First-principles data

crystal & symmetry & case & theory & remark & calculated band gap [eV] & expt. \\
\hline
PtPdFeMg & Pmma & Pmma ordering, 75% unlike pairs & r²SCAN & - & 0.00 & - \\
VTi$_{3}$S$_{6}$ & R-3 & - & HSE06 & - & 0.00 & V0.3333TiS2 (alloy): band gap = 0 eV (a metal, no gap) \\
Mo$_{2}$ZrSe$_{8}$ & P-3m1 & - & HSEsol & - & 0.56 & - \\
LiPd$_{8}$ & I4/mmm & with the lattice vectors of Pd$_{8}$Cu & r²SCAN & - & 0.00 & - \\
Si$_{3}$Ge$_{4}$ & C2/m & at a pressure of 2 GPa & HSE06 & - & 1.08 & - \\
post-perovskite MgGeO3 & Cmcm & +1% biaxial strain in the (001) plane, other dimensions held & r²SCAN & - & 3.40 & unstrained MgGeO3 (Pbca): optical gap = 5.68 eV (polycrystal, 295 K, diffuse reflectance) \\
B$_{2}$Br$_{3}$I$_{3}$ & P-6 & at a pressure of 3 GPa & PBEsol+D3(BJ) & - & 1.90 & - \\
Yb$_{2}$CN$_{2}$O$_{2}$ & P-3m1 & - & HSE06 & 4f levels left out & 5.32 & - \\
Hf2ZrVN4 & Pmmm & - & HISS & - & 0.00 & - \\
akimotoite (MgSiO$_{3}$) & R-3 & uniaxially strained by -3% along [1-100] & HSE06 & - & 8.32 & unstrained MgSiO3 (enstatite, Pbca): band gap = 8.8 eV (300 K, normal-incidence specular reflectance) \\
1T-VTe$_{2}$ & - & opposite spins on successive (10-11) layers & HSE06+D3(BJ) & - & 0.00 & - \\
AgNa2VSe4 & I-42m & - & N12-SX & - & 1.40 & - \\
In2Ga2AsSb3 & R-3m & -2.25% uniaxial strain along [0001] & LDA & - & 0.00 & - \\
cubic cesium tantalum bromide Cs$_{2}$TaBr$_{6}$ & Fm-3m & - & LAK & - & 0.00 & - \\
Zr2CrAg & P4/mmm & - & AM05 & - & 0.00 & - \\
Mo$_{3}$TaS$_{5}$Te$_{3}$ & Pm & - & r2SCAN+D3(BJ) & - & 0.00 & - \\
TaMoS2Se2 & R3m & - & rev-vdW-DF2 & - & 0.00 & - \\
HgMn$_{2}$MgSTe$_{3}$ & Pm & - & PBEsol & not the ground state & 0.00 & - \\
InCoZrMg & P4$_{2}$22 & - & PBEsol & - & 0.00 & - \\
NiP & Cmcm & - & r²SCAN & - & 0.00 & - \\
TeOBr4 & I4/m & - & r²SCAN & - & 0.40 & - \\
GaFeRuCr & F-43m & - & PBEsol+DMFT & - & 0.00 & - \\
orthorhombic Cr$_{3}$C$_{2}$ & - & at a pressure of 4.5 GPa & HSE06 & - & 0.00 & Cr3C2 (Pnma) at ambient pressure: band gap = 0 eV (metallic, no gap) \\
Ag2Al & Pmmn & -0.5% biaxial strain in the (001) plane & PBEsol & - & 0.00 & - \\
scheelite-type WSrO$_{4}$ & - & sheared by +4.5% between the [001] and [100] axes & rMGGAC & - & 5.04 & - \\
C$_{4}$H$_{12}$Br$_{4}$CuN$_{2}$ & C2/c & at a pressure of 9 GPa & HSE06+D3 & - & 1.85 & - \\
PtTe2O8 & C2/m & - & LDA & - & 1.04 & - \\
Ru3Pt2Ni & C2/m & - & OFR2 & - & 0.00 & - \\
ScOI & P2/c & on the lattice of FeOI & r2SCAN+rVV10 & - & 2.34 & - \\
AlCuSe$_{2}$ & P4$_{2}$/m & - & SCAN & - & 2.71 & AlCuSe2 (chalcopyrite, I-42d): band gap = 2.65 eV (110 K, direct) \\
RbGdS2 & P63/mmc & - & r2SCANh & - & 2.99 & RbGdS2 (R-3m): band gap = 3.86 eV (doped, band edge in photoluminescence excitation) \\
Bi$_{2}$Ba$_{2}$O$_{7}$ & C2/m & - & LDA & - & 0.88 & - \\